Simulation summary

Crystal & Symmetry & Case & Method & Remark & Result & observed \\
\hline
YWN3 & Pm & - & PET-MAD-S 1.6 (machine-learned potential) & - & volume 15 Å³ per atom & - \\
W3MoS2Se6 & P3m1 & - & r²SCAN+D3(BJ) & without LO-TO splitting & top optical phonon 425 cm⁻¹ & - \\
HfSeH2 & Pmn21 & - & r2SCAN & - & longest distance from H to its first shell of neighbours 2.167 Å & - \\
GaAl4N5 & I4/m & [001] axis strained uniaxially by +1% & PET-OMAD-S (machine-learned potential) & - & energy relative to the unstrained cell 0.857 meV/atom; uniaxial stress, positive in tension 3.100 GPa & - \\
Zr3Ti6CN2 & C2/m & - & r2SCAN & - & density 5.406 g/cm³; mean distance to the nearest neighbour 2.127 Å; lattice constant a 7.710 Å; lattice constant b 8.573 Å; lattice constant c 5.599 Å; β of the conventional cell 94.10 ° & - \\
8H-ZnS & - & +0.8% equibiaxial strain in (11-20) & HSE06 & - & calculated smallest direct gap 3.314 eV & unstrained ZnS (8H, P63mc): band gap 3.83 eV \\
PdIn2 & Fm-3m & - & r2SCAN & - & density of states within about 0.2 eV of the Fermi level 0.359 states/eV per atom; mean Fermi velocity 12.27 10⁵ m/s; Drude plasma energy (mean over directions) 8.190 eV; resistivity times mean free path, ρλ (mean over directions) 9.208 10⁻¹⁶ Ω m² & - \\
zinc-blende CdTe & F-43m & +2% biaxial strain in the (110) plane & PBEsol & without LO-TO splitting & top optical phonon 136 cm⁻¹ & unstrained CdTe (F-43m): highest zone-centre phonon 141 cm⁻¹ (Raman scattering) \\
PdRhIn2 & P4/mmm & - & vdW-DF-cx & - & volume 17 Å³ per atom & - \\
La2GeMoO8 & I-4 & +0.8% equibiaxial strain in (001) & r²SCAN+SOC & - & volume 14 Å³ per atom & - \\
HgHCl & P1 & - & rVV10 & - & energy of formation -0.4 eV per atom & - \\
Ta2Nb4MoW5 & I4/mmm & - & r2SCAN & - & density of states within about 0.4 eV of the Fermi level 0.723 states/eV per atom; highest zone-centre vibration of the computed cell 246.5 cm⁻¹; energy of mixing from TaNb2Mo3 and TaNb2W3 in the P4/mmm structure -0.258 meV/atom & - \\
LaCoNiP2 & I-4m2 & - & PET-OMat-S (machine-learned potential) & without LO-TO splitting & top optical phonon 331 cm⁻¹ & - \\
Be2CdZn2S5 & R3m & - & mBEEF & - & calculated band gap 2.9 eV & - \\
In2SeS & R3m & - & LDA & - & calculated smallest direct gap 0.470 eV & - \\
scheelite-type ScVO4 & - & +1.5% equibiaxial strain in (001) & MS-B86bl & - & calculated smallest direct gap 2.592 eV & unstrained ScVO4 (I41/amd): optical gap 3.49 eV (77 K, lowest band of the luminescence excitation spectrum) \\